First-principles data

We ran hybrid DFT (HSE06) on Sn$_{3}$SeS$_{2}$ (space group P3$_{1}$, #144) and found that its calculated lowest direct bandgap is 0.37 eV and its calculated band-gap energy (incl. SOC) is 0.32 eV.
When Hf$_{3}$Ni$_{4}$Bi$_{4}$ (space group P$\bar{4}$3m, #215) is calculated with DFT (r2SCAN), the calculated lowest direct bandgap is 0.94 eV.
We ran hybrid DFT (HSE06) on BaCuAs (space group P63/mmc) and found that its calculated lowest direct bandgap is 0.87 eV, its density ρ is 6.02 g/cm^3 and its energy above the lowest-energy combination of other phases is -86 meV/atom.
When tetragonal double perovskite Sr$_{2}$ZnWO$_{6}$ is calculated with hybrid DFT (HSE06), the calculated lowest direct bandgap is 4.80 eV, the density ρ is 6.92 g/cm^3 and the energy above the lowest-energy combination of other phases is 1 meV/atom.
When HgWO$_{4}$ (space group C2/c, #15) is calculated with hybrid DFT (HSE06), the calculated lowest direct bandgap is 4.06 eV.
We ran hybrid DFT (HSE06) on Sn2SeS (space group Pmc21) and found that its calculated lowest direct bandgap is 1.55 eV, its calculated band-gap energy (incl. SOC) is 1.00 eV, its density ρ is 5.43 g/cm^3 and its energy above the lowest-energy combination of other phases is 5 meV/atom.
We ran hybrid DFT (HSE06) on KZnInCl4 (space group Pnma) and found that its calculated lowest direct bandgap is 4.76 eV.
When LiMg$_{2}$SbTe (space group P3m1, #156) is calculated with hybrid DFT (HSE06), the calculated lowest direct bandgap is 2.42 eV.
We ran hybrid DFT (HSE06) on ScTeCl (space group C2/m, #12) and found that its calculated lowest direct bandgap is 1.90 eV.
We ran hybrid DFT (HSE06) on TlZn(CN)3 (space group R-3c) and found that its calculated lowest direct bandgap is 4.81 eV.
We ran hybrid DFT (HSE06) on Li16Nd5S4Cl23 (space group F-43m) (remark: 4f levels left out) and found that its calculated lowest direct bandgap is 4.53 eV.
We ran hybrid DFT (HSE06) on Li$_{5}$AlS$_{4}$ (space group P2$_{1}$/m, #11) and found that its calculated lowest direct bandgap is 4.86 eV, its density ρ is 1.91 g/cm^3 and its energy above the lowest-energy combination of other phases is 13 meV/atom.
When Os2Ge3 (space group Pbcn) is calculated with hybrid DFT (HSE06), the calculated lowest direct bandgap is 1.28 eV and the calculated band-gap energy (incl. SOC) is 1.19 eV.
When Sb$_{2}$O$_{3}$ (space group P2$_{1}$/m, #11) is calculated with HSE06+D3, the calculated lowest direct bandgap is 3.83 eV, the density ρ is 6.01 g/cm^3 and the energy above the lowest-energy combination of other phases is 17 meV/atom. Experimentally, Sb2O3 (orthorhombic, Pccn) has an optical gap of 3.3 eV. Experimentally, Sb2O3 (phase not stated) has a density of 5.5 g/cm³.
When PtSiS (space group Pmn2$_{1}$, #31) is calculated with hybrid DFT (HSE06), the calculated lowest direct bandgap is 2.31 eV.
When LiSrH2F (space group P-3m1) is calculated with DFT (r2SCAN), the calculated lowest direct bandgap is 4.08 eV.
When orthorhombic Cu2GeSe3 (space group Imm2) is calculated with hybrid DFT (HSE06), the calculated lowest direct bandgap is 0.11 eV. Experimentally, it has a band gap of 0.8 eV.
When TlBr$_{3}$ (space group R$\bar{3}$m, #166) is calculated with hybrid DFT (HSE06), the calculated lowest direct bandgap is 2.40 eV.
We ran hybrid DFT (HSE06) on Cs$_{6}$O$_{2}$Te (space group P31m, #157) and found that its calculated lowest direct bandgap is 2.53 eV.
We ran hybrid DFT (HSE06) on Pb$_{2}$(CO$_{3}$)I$_{2}$ (space group P4/mbm, #127) and found that its calculated lowest direct bandgap is 2.89 eV.
We ran hybrid DFT (HSE06) on Cs$_{2}$HfO$_{3}$ (space group Cmcm, #63) and found that its calculated lowest direct bandgap is 5.45 eV.
We ran hybrid DFT (HSE06) on ordered InTe$_{0.5}$Se$_{0.5}$ (space group P6$_{3}$mc, #186) and found that its calculated lowest direct bandgap is 1.21 eV, its density ρ is 5.13 g/cm^3 and its energy above the lowest-energy combination of other phases is 19 meV/atom.
When MoTe$_{2}$ (space group P6$_{3}$/mmc, #194) is calculated with HSE06+D3, the calculated lowest direct bandgap is 1.34 eV, the calculated band-gap energy (incl. SOC) is 0.85 eV, the density ρ is 8.49 g/cm^3 and the energy above the lowest-energy combination of other phases is -120 meV/atom. Experimentally, MoTe2 (P63/mmc) has a smallest direct gap of 1.06 eV (roughly, as the A exciton's energy, at an unstated temperature, by spectroscopic ellipsometry, on exfoliated multilayer flakes), a band gap of 0.83 eV (2H hexagonal) and a density of 7.7 g/cm³ (hexagonal, 298 K).
We ran r²SCAN+D4 on GaAlN$_{2}$H$_{4}$ (space group P3m1, #156) and found that its calculated lowest direct bandgap is 4.36 eV.
When Na2TiO3 (space group C2/m) is calculated with hybrid DFT (HSE06), the calculated lowest direct bandgap is 4.97 eV and the density ρ is 3.54 g/cm^3. In the lab, Na2TiO3 (phase not stated) shows a density of 3.19 g/cm³.
When MgGa$_{2}$As$_{2}$S$_{4}$ (space group P$\bar{3}$m1, #164) is calculated with hybrid DFT (HSE06), the calculated lowest direct bandgap is 1.59 eV.
We ran DFT (r2SCAN) on perovskite BaZrS3 (space group Pnma) and found that its calculated lowest direct bandgap is 1.36 eV. Measurements on it find a band gap of 1.73 eV (perovskite, direct, UV-Vis and photoluminescence).
When Bi$_{2}$HgO$_{4}$ (space group C2/m, #12) is calculated with hybrid DFT (HSE06), the calculated lowest direct bandgap is 3.39 eV.
When Li$_{2}$Ge$_{2}$Br$_{3}$Cl$_{3}$ (space group R3, #146) is calculated with hybrid DFT (HSE06), the calculated lowest direct bandgap is 4.44 eV.
When KNbO$_{3}$ (space group R$\bar{3}$, #148) is calculated with hybrid DFT (HSE06), the calculated lowest direct bandgap is 5.59 eV.
When AlHS$_{2}$ (space group P2$_{1}$, #4) is calculated with DFT (r2SCAN), the calculated lowest direct bandgap is 3.09 eV.
When Cs$_{3}$Ge$_{2}$Br$_{9}$ (space group P3m1, #156) is calculated with hybrid DFT (HSE06), the calculated lowest direct bandgap is 1.50 eV.